Formula  Space group  System  Method  Volume [Å3/atom]  experiment
Bi2S3  No. 166  +1% uniaxial strain along [11-20]  PBEsol+D3(BJ)  24  unstrained Bi2S3 (Pnma): volume 25.11 Å³/atom (diffraction)